DFT results

Within BLYP, the (11-20) face of CGa₂O [P3m1, no. 156] (8.3-Å-thick slab) (remark: doubtful) is found to have an electronic density of states near the Fermi level (within about 0.2 eV) of 0.111 states/eV per atom.
The (10-10) face of LaNiZn [P-62m, no. 189] (18.5-Å-thick slab) was studied in PW91, where its electronic density of states near the Fermi level (within about 0.2 eV) equals 0.760 states/eV per atom.
The (10-10) face of C₂NZr₃ [P6₃22, no. 182] (14.6-Å-thick slab) was studied in DFT (LDA), where its electronic density of states near the Fermi level (within about 0.2 eV) equals 0.410 states/eV per atom.
The (101) surface of NaBi [P4/mmm] (14.1 Å film) was studied in r²SCAN+rVV10, where its electronic density of states near the Fermi level (within about 0.2 eV) equals 0.336 states/eV per atom.
hexagonal FeGe was studied in DFT (LDA), where its electronic density of states near the Fermi level (within about 0.2 eV) equals 0.905 states/eV per atom, its spin polarization P close to the Fermi level equals -63.92 % and its maximum local spin moment equals 1.246 Bohr magnetons. Experimentally, it has an ordered moment of 1.5 μB (B35-type hexagonal kagome (CoSn type), single crystal, for Fe, neutron scattering).
Within DFT-PBEsol, the (11-20) face of C₂MoTi [R-3m, no. 166] (7.6-Å-thick slab) is found to have an electronic density of states near the Fermi level (within about 0.2 eV) of 0.563 states/eV per atom.
The (010) surface of PdNiSi2 [Pmc21] (11.9 Å film) was studied in DFT (LDA), where its electronic density of states near the Fermi level (within about 0.2 eV) equals 0.471 states/eV per atom.
Within DFT-PBEsol, TeSe [P4/mmm] is found to have an electronic density of states near the Fermi level (within about 0.2 eV) of 0.524 states/eV per atom and an avg. Fermi velocity vF of 14.76 10⁵ m/s.
ε-FeSi-type NiSi was studied in DFT (LDA), where its electronic density of states near the Fermi level (within about 0.2 eV) equals 0.341 states/eV per atom.
Within DFT-PBEsol, the (100) face of C₅Hf₄Ti [C2/m, no. 12] (13.9-Å-thick slab) is found to have an electronic density of states near the Fermi level (within about 0.2 eV) of 0.348 states/eV per atom.
Within DFT-PBEsol, the (100) surface of CoNi2Si6 [I4/mmm] (7.6 Å film) is found to have an electronic density of states near the Fermi level (within about 0.2 eV) of 0.283 states/eV per atom.
Within DFT (LDA), the (110) face of AuSn₃ [P4/mmm, no. 123] (6.3-Å-thick slab) (remark: doubtful) is found to have an electronic density of states near the Fermi level (within about 0.2 eV) of 0.589 states/eV per atom.
Ge₂Mn₂Th [I4/mmm, no. 139] was studied in DFT-PBEsol, where its electronic density of states near the Fermi level (within about 0.2 eV) equals 0.521 states/eV per atom, its spin polarization P close to the Fermi level equals -5.49 %, its Hill-averaged shear modulus GH equals 67.18 GPa, its E_VRH equals 174.7 GPa, its elastic constant C11 equals 201.6 GPa and its elastic constant C12 equals 151.1 GPa.
The (11-20) surface of MgSnBi2 [R3m] (7.3 Å film) was studied in revPBE, where its electronic density of states near the Fermi level (within about 0.2 eV) equals 0.664 states/eV per atom.
Ta3GeSi5 [C2] was studied in WC, where its electronic density of states near the Fermi level (within about 0.2 eV) equals 0.339 states/eV per atom.
Within DFT-PBE, the (11-20) face of Cu₃Zn [R-3m, no. 166] (5.1-Å-thick slab) is found to have an electronic density of states near the Fermi level (within about 0.2 eV) of 0.382 states/eV per atom.
Within DFT-PBEsol, the (11-20) face of Sc₂V [P-6m2, no. 187] (4.7-Å-thick slab) is found to have an electronic density of states near the Fermi level (within about 0.2 eV) of 1.516 states/eV per atom, a spin polarization P close to the Fermi level of -8.25 % and a maximum local spin moment of 1.408 Bohr magnetons.
Within DFT-PBE, the (0001) face of hcp Ti (11.6-Å-thick slab) is found to have an electronic density of states near the Fermi level (within about 0.2 eV) of 1.507 states/eV per atom.
Within DFT-PBE, the (100) surface of SrNi2Ge2 [I4/mmm] (6.2 Å film) is found to have an electronic density of states near the Fermi level (within about 0.2 eV) of 0.547 states/eV per atom.
Within revPBE, a (010) film of CrMnAs2 (about 12 Å thick (on the ordered crystal's own axes), with Mo for the outermost Cr) is found to have an electronic density of states near the Fermi level (within about 0.2 eV) of 0.749 states/eV per atom, a spin polarization P close to the Fermi level of 3.29 % and a maximum local spin moment of 2.075 Bohr magnetons.
Within r²SCAN+D3(BJ), the (110) face of AgCd [Pm-3m, no. 221] (4.7-Å-thick slab) (remark: doubtful) is found to have an electronic density of states near the Fermi level (within about 0.2 eV) of 0.467 states/eV per atom.
CuAl2-type FeSn₂ was studied in DFT (r2SCAN) (remark: not the ground state), where its electronic density of states near the Fermi level (within about 0.2 eV) equals 0.432 states/eV per atom, its spin polarization P close to the Fermi level equals -6.99 % and its maximum local spin moment equals 2.140 Bohr magnetons. Experimentally, it has an ordered moment of 1.7 μB (for Fe, at 5 K).
Within DFT-PBEsol, the (100) face of PtSi₂Zr [Pmn2₁, no. 31] (4.1-Å-thick slab) is found to have an electronic density of states near the Fermi level (within about 0.2 eV) of 0.477 states/eV per atom.
The (001) face of fcc In (7.2-Å-thick slab) was studied in DFT-PBE (remark: doubtful), where its electronic density of states near the Fermi level (within about 0.2 eV) equals 0.394 states/eV per atom.